Calculated properties

Al5As4Sb [R3m] was studied in PET-OMAD-S (machine-learned potential), where its formation energy equals -0.35 eV/atom.
Within RPBE, the (010) surface of orthorhombic nickel monogermanide (6.9 Å thin film) is found to have a density of states within about 0.2 eV of the Fermi level of 0.521 states/eV per atom.
Within PBE+D3, the (11$\bar{2}$0) surface of trigonal Ca2 Cl1 Sb1 [P3m1, no. 156] (9.2 Å thin film) (remark: doubtful: it includes the strain energy of another functional's geometry) is found to have a surface energy of 0.58 J/m2.
CsKCl2 [Cmcm] was studied in PBEsol, where its calculated band gap equals 4.57 eV.
Within PBE, the (11-20) surface of CdZn4Se5 [R3m] (8.2 Å film) is found to have a surface energy of 0.27 J/m2.
The (11$\bar{2}$0) surface of rhombohedral C1 Ge4 Si3 [R3m, no. 160] (5.6 Å thin film) was studied in r2SCAN (remark: doubtful), where its density of states within about 0.2 eV of the Fermi level equals 0.274 states/eV per atom.
Within PBEsol+D3, a 2D form of tetragonal germanium(IV) sulfide (GeS$_2$) [P4$_2$/nmc, no. 137] (2-layer stack) is found to have an ionization energy of 5.62 eV.
Within PBEsol, the (11-20) surface of In4GaPAs4 [R3m] (8.4 Å film) is found to have an electron affinity of 4.01 eV.
2H-molybdenum(IV) telluride [P6$_3$/mmc, no. 194] ((0001) biaxial strain, ε$_∥$ = -2%) was studied in rev-vdW-DF2, where its calculated widest gap near the Fermi level equals 0.668 eV and its calculated gap between filled and empty levels equals 0.668 eV. Experiment gives unstrained MoTe2 (2H, P63/mmc) a band gap of 1.0 eV.
The (001) surface of orthorhombic Co1 P1 W1 [Pnma, no. 62] (6.7 Å thin film) was studied in r2SCAN+rVV10, where its work function equals 4.38 eV.
The (100) surface of tetragonal magnesium ditantalate (MgTa$_2$O$_6$) [P4$_2$/mnm, no. 136] (9.5 Å thin film) was studied in revTPSS, where its electron affinity equals 4.62 eV.
Se substituting for Cl in fluorite-type SrCl2 [Fm-3m] (25% Se) was studied in PBE, where its net spin moment of the cell equals 1 μB and its largest spin moment on one atom equals 0.461 μB.
ZrGeO4 [I41/a] was studied in PBE, where its calculated band gap equals 3.97 eV.
tetragonal C2 Si1 Sn1 [P$\bar{4}$m2, no. 115] was studied in PBE, where its highest zone-centre vibration of the computed cell equals 700.7 cm⁻¹ and its energy of mixing from SiC and SnC in the F-43m structure equals 105.3 meV/atom.
The (10$\bar{1}$0) surface of rhombohedral Ni1 Pt1 [R$\bar{3}$m, no. 166] (3.8 Å thin film) was studied in PBEsol, where its work function equals 5.26 eV.
Within HSE06@PBE, InAlO3 [Imma] is found to have a calculated widest gap near the Fermi level of 3.231 eV and a calculated gap between filled and empty levels of 3.231 eV.
The (10$\bar{1}$1) surface of rhombohedral S2 Sb2 Sn1 Te2 [R$\bar{3}$m, no. 166] (10.6 Å thin film) was studied in PBEsol, where its work function equals 4.43 eV.
monoclinic barium diselenide (BaSe$_2$) [C2/c, no. 15] was studied in LDA, where its volume equals 30.7 Å³/atom. Experimentally, it has a volume of 33.10 Å³/atom (diffraction).
The (110) surface of MoSi2-type Ti2Zn [I4/mmm] (4.3 Å film) was studied in RPBE, where its calculated band gap equals 0.00 eV.
The (10$\bar{1}$0) surface of NiAs-type molybdenum mononitride [P6$_3$/mmc, no. 194] (10.0 Å thin film) was studied in PBEsol, where its work function equals 4.24 eV. Experiment gives MoN (phase not stated) a work function of 5.33 eV (capacitor top electrode material).
Within PBEsol, orthorhombic Cd5 S4 Se1 [Imm2, no. 44] is found to have a volume of 25.5 Å³/atom.
The (11$\bar{2}$0) surface of rhombohedral Ag1 Al1 Au1 [R3m, no. 160] (4.4 Å thin film) was studied in RPBE, where its calculated band gap equals 0.00 eV.
Within TPSS, Tl3VS4 [I-43m] is found to have a calculated band gap of 1.93 eV. In the lab, Tl3VS4 (I-43m) shows a band gap of 1.8 eV.
Within PBEsol, S substituting for I in La2Al2I [P63/mmc] (25% S) is found to have a density of states within about 0.4 eV of the Fermi level of 0.500 states/eV per atom.
hexagonal Hf6 In5 [P6$_3$/mmc, no. 194] was studied in SevenNet-0 (machine-learned potential), where its elastic constant C44 equals 28.47 GPa and its highest zone-centre vibration of the computed cell equals 161.9 cm⁻¹.
The (001) surface of tetragonal diiron silicide (Fe$_2$Si) [I4/mmm, no. 139] (13.2 Å thin film) was studied in WC, where its density of states within about 0.2 eV of the Fermi level equals 0.939 states/eV per atom, its spin polarisation near the Fermi level equals -18.11 % and its largest spin moment on one atom equals 2.121 μB.
Within r2SCAN, Au3NbSe4 [P-43m] is found to have a shear modulus (Hill average) of 17.28 GPa, a Young's modulus (Hill average) of 44.28 GPa, an elastic constant C11 of 66.92 GPa, an elastic constant C12 of 17.19 GPa and an elastic constant C44 of 13.49 GPa.
A 2D form of rhombohedral Ga2 S1 Se1 [R3m, no. 160] (3-layer stack) was studied in PBE+D3(BJ) (remark: doubtful), where its electron affinity equals 3.77 eV.
A sheet of Hf4Se3S5 [Cm] (2 layers) was studied in LDA, where its electron affinity equals 5.54 eV.
The Mo$_{\mathrm{Ta}}$ defect (8-fold site) in hexagonal pentatantalum trisilicide (sublattice concentration 1/20) was studied in PBE (remark: doubtful: it includes the strain energy of another functional's geometry), where its substitution energy equals 0.03 eV.
cubic potassium cadmium trifluoride was studied in HSEsol, where its calculated band gap equals 4.94 eV.
Within PBE, the (001) surface of MnP-type PdSi [Pnma] (12.3 Å film) is found to have a work function of 4.58 eV.